Simulation summary

formula & symmetry & system & method & remark & result & experimental value \\
\hline
SnGe & P6_3/mmc & - & DFT (PBEsol) & - & compression modulus 53 GPa & - \\
M'-YTaO4 & P2/c & +2.4% biaxial strain in the (010) plane & r2SCAN meta-GGA & - & calculated lowest direct bandgap 4.834 eV & unstrained YTaO4 (C2/c): band gap 5.0 eV (transmittance) \\
Al6PAs5 & P3m1 & - & MACE-MPA-0 (machine-learned potential) & - & cell volume per atom 23.0 Å3/atom & - \\
Mo3WS8 & - & two-dimensional (2D) nanosheet, uniaxial strain of +3% parallel to the shortest primitive vector & r2SCAN meta-GGA & - & in-plane strain perpendicular to the loading direction -0.776 % & - \\
BiCuAsCl & R3m & - & PBE+D3(BJ) & - & ΔEf -0.17 eV per atom & - \\
InN (indium nitride) & - & (0001) biaxial strain, ε = +2% & PBE0 & doubtful: the step to a band edge, which was taken from another method's bands, may not hold here & calculated lowest direct bandgap 1.285 eV & unstrained InN (P63mc): band gap 0.7 eV (photoluminescence) \\
GdCo6Ni3As5 & P63/mmc & - & PBE+U & - & net magnetic moment μ 0.61 μ_B/atom & - \\
alpha-cristobalite SiO2 & P41212 & +2.4% uniaxial strain along [100], other dimensions held & PBE0@PBE & - & calculated electronic band gap 8.11 eV & unstrained SiO2 (phase not stated): band gap 9.0 eV (300 K) \\
AlBaSiH & P3m1 & (10-10) biaxial strain, ε = +3% & HSE06@PBE & - & calculated lowest direct bandgap 1.523 eV & - \\
cubic MoBaO3 & - & P = 5 GPa & DFT (PBE) & - & density of electronic states g(E) within roughly 0.2 eV on either side of the Fermi level 0.379 states/eV per atom & - \\
Sn5MgO6 & P4mm & - & PBE+D3 & - & reciprocal of the direction-averaged inverse hole effective mass 1.295 mₑ & - \\
EuGeN2 & P3m1 & +2.4% uniaxial strain along [1-100], other dimensions held & DFT (PBEsol) & - & net magnetic moment μ 1.67 μ_B/atom & - \\
TeSe2 & P4_32_12 & (110) biaxial strain, ε = -1% & DFT (PBE) & - & cell parameter a 6.469 angstrom; unit-cell edge length c 9.083 angstrom; density ρ 4.990 g/cm³; mean nearest-neighbour (NN) spacing 2.619 angstrom; shortest Te–X distance (X in the first shell) 2.618 angstrom; longest Te bond length in the first coordination shell 2.812 angstrom & - \\
Ga4Pd4ZrSr & P4mm & - & DFT (PBE) & - & ΔEf -0.61 eV per atom & - \\
PtTi & Pm-3m & same cell size and shape as TiFe & revPBE & - & density of electronic states g(E) within roughly 0.2 eV on either side of the Fermi level 1.224 states/eV per atom & - \\
8H-ZnS & P63mc & +0.8% biaxial strain in the (0001) plane & Stillinger-Weber (force field) & - & cell volume per atom 19.9 Å3/atom & unstrained ZnS (8-layer polytype, P63mc): volume 19.71 Å³/atom (diffraction) \\
WHfS2Se2 & P3m1 & - & r²SCAN+rVV10 & doubtful: it includes the strain energy of another functional's geometry & ΔEf -1.05 eV per atom & - \\
HfSSe & - & two-dimensional (2D) nanosheet & r2SCAN meta-GGA & doubtful & electron affinity χ 4.92 eV & - \\
SiC & Cm & - & GFN1-xTB (tight binding) & - & density of electronic states g(E) within roughly 0.2 eV on either side of the Fermi level 0.201 states/eV per atom & - \\
BiGaNi2 & Pmn2_1 & +0.75% axial strain in the [001] direction & DFT (PBE) & - & cell volume per atom 16.4 Å3/atom & - \\
Au3CsSe2 & P-3m1 & - & MACE-MPA-0 (machine-learned potential) & - & second-order elastic constant C44 4.89 GPa; Poisson's ratio (Voigt–Reuss–Hill average) 0.314; polycrystalline P-wave velocity 1.251 km s⁻¹; polycrystalline shear wave velocity 0.652 km s⁻¹; Debye temperature (elastic) 67.05 K & - \\
CoRh & P-6m2 & - & MACE-MPA-0 (machine-learned potential) & without LO-TO splitting & highest optical phonon frequency at Γ 259 1/cm & - \\
baddeleyite titanium dioxide & - & - & MACE-MPA-0 (machine-learned potential) & - & cell volume per atom 10.0 Å3/atom & volume 8.68 Å³/atom (diffraction) \\
NiCoHfSi2 & I-4m2 & +1% axial strain in the [110] direction & DFT (PBEsol) & - & density of electronic states g(E) within roughly 0.2 eV on either side of the Fermi level 0.668 states/eV per atom; spin polarization near the Fermi level 2.42 %; maximum spin magnetic moment on a single atom 0.365 μB; total energy per atom referenced to zero strain 0.661 meV/atom; σ_uniaxial (tensile > 0) 2.084 GPa & - \\